Simulation summary

tetragonal Cs<sub>2</sub>MnCl<sub>5</sub>Br [I4mm] (↑↑↓) was studied in HSE06, where its maximum local spin moment equals 3.294 Bohr magnetons and its E − E(FM start) equals -1.933 meV per Mn atom.
Within HSE06, ilmenite nickel titanium trioxide [R-3] (+2% axial strain along [0001] at fixed cross-section) is found to have a maximum local spin moment of 1.727 Bohr magnetons, an energy relative to the unstrained structure of 3.456 meV per atom and an applied uniaxial stress (σ > 0 for tension) of 5.699 GPa. As measured, unstrained NiTiO3 (R-3) has an ordered moment of 2.25 μB (for Ni).
Within HSE06, orthorhombic CoNiZnO<sub>4</sub> [Imma] (at p = 2.5 GPa) is found to have a maximum local spin moment of 0.882 Bohr magnetons.
Within LDA, cubic Ni<sub>2</sub>GeO<sub>4</sub> (nickel orthogermanate) [Fd-3m] is found to have a maximum local spin moment of 1.518 Bohr magnetons. In the lab, it shows an ordered moment of 2.2 μB (cubic, for Ni, 4.2 K).
Within revTPSS, orthorhombic CrPO<sub>4</sub> (chromium orthophosphate) [Cmcm] (at p = 15 GPa) is found to have a maximum local spin moment of 2.796 Bohr magnetons. In the lab, CrPO4 (β, CrVO4 type, Cmcm) at ambient pressure shows an ordered moment of 2.5 μB (for Cr, neutron diffraction).
wolframite-type manganese(II) molybdate (under biaxial strain of -2.25% in the (001) plane) was studied in SCAN, where its maximum local spin moment equals 4.340 Bohr magnetons.
rhombohedral BaVCl<sub>6</sub> [R-3] (parallel spin alignment) was studied in HSE06, where its maximum local spin moment equals 1.030 Bohr magnetons.
Within PBE0, orthorhombic Li<sub>2</sub>FeO<sub>4</sub> [Cmcm] (remark: not the ground state) is found to have a maximum local spin moment of 1.516 Bohr magnetons.